crystal, space group, case, theory, result, observed
tetragonal Au2Mn, I4/mmm, at 15 GPa, PBE, density of states within about 0.2 eV of the Fermi energy 0.298 states/eV per atom; mean Fermi speed 8.176 10⁵ m/s; spin polarization ratio near the Fermi energy 0.12 %; largest local spin magnetic moment μ_spin 3.749 μB; orientationally averaged unscreened plasma frequency 6.580 eV; ω_p (basal plane) 6.713 eV, Au2Mn (I4/mmm) at ambient pressure: ordered moment 3.5 μB (for Mn)
monoclinic PtCoGeSi, P2_1, -, LDA, density of states within about 0.2 eV of the Fermi energy 0.402 states/eV per atom, -
Mn2Ir4HgGe, R-3m, +1.5% biaxial strain in the (0001) plane, PBE, density of states within about 0.2 eV of the Fermi energy 0.613 states/eV per atom; spin polarization ratio near the Fermi energy 86.13 %; largest local spin magnetic moment μ_spin 3.459 μB; energy difference ΔE with respect to the unstrained lattice 7.551 meV per atom; average of the two in-plane principal stresses (tension taken as positive) 5.277 GPa, -
L12 Cu3Au, Pm-3m, on the lattice of Co3Au, LDA, density of states within about 0.2 eV of the Fermi energy 0.262 states/eV per atom; mean Fermi speed 8.718 10⁵ m/s, -